Simulation summary

When tin on the indium site (SnIn) (site 1 of 6) in In₆PAs₃Sb₂ in P3m1, No. 156 (1 in every 18 substituted) is calculated with AM05 (remark: doubtful: it includes the strain energy of another functional's geometry), the energy of substitution is 0.48 eV.
We ran PBE on the (010) facet of PdNi₃GeSi in P2₁/m, No. 11 (7.5-Å-thick slab) and found that its density of states within about 0.2 eV of the Fermi energy is 0.619 states/eV per atom.
When cubic barium tin oxide is calculated with LDA, the bulk modulus B_0 is 168 GPa. Experiment gives BaSnO3 (Pm-3m) a bulk modulus of 145.8 GPa (polycrystal, 95% dense, ultrasonic pulse-echo).
We ran rev-vdW-DF2 on a neutral scandium monovacancy (VSc) in O3-NaScO₂ (28-atom supercell, referenced to the pure elements) (remark: doubtful: it includes the strain energy of another functional's geometry) and found that its formation enthalpy is 13.08 eV.
When neutral interstitial nitrogen (Nᵢ) in beta-germanium(IV) nitride (28-atom simulation cell) is calculated with HSE06@PBE (remark: doubtful), the theoretical largest E_g near the Fermi energy is 1.982 eV.
When mercury on the gallium site (HgGa) (site 3 of 5) in Ga₅AlP₄As₂ in P3m1, No. 156 (1 in every 15 substituted) is calculated with LDA (remark: doubtful), the energy of substitution is 1.27 eV.
We ran PBEsol on the (0001) facet of β-tin(IV) nitride (8.6-Å-thick slab) (remark: doubtful: the gap is so narrow that the bands may be crossed or inverted) and found that its theoretical smallest direct gap is 0.043 eV. In the lab, bulk Sn3N4 (γ, spinel, Fd-3m) shows a band gap of 1.6 eV (direct, approximate).
We ran AM05 on Sn3SiGe4 in P-43m and found that its density of states within about 0.4 eV of the Fermi energy is 0.068 states/eV per atom and its alloy formation enthalpy from the F4̄3m parent compounds SiGe and SnGe is 29.36 meV atom⁻¹.
We ran r2SCAN on the (010) surface of Mg3ZnCd2Te6 in Cm (13.6 Å film) and found that its EA is 3.51 eV.
We ran LDA on the (11-20) surface of Na6SiTe in P-6m2 (8.0 Å film) and found that its vacuum work function is 3.06 eV.
We ran PBE on TiMoCS in P6̄m2, No. 187 and found that its lowest ω_opt(Γ) (< 0 if imaginary) is 84.59 1/cm.
When the (0001) facet of 4H-elemental silver (11.7-Å-thick slab) is calculated with SCC-DFTB (tight binding), the density of states within about 0.2 eV of the Fermi energy is 0.361 states/eV per atom.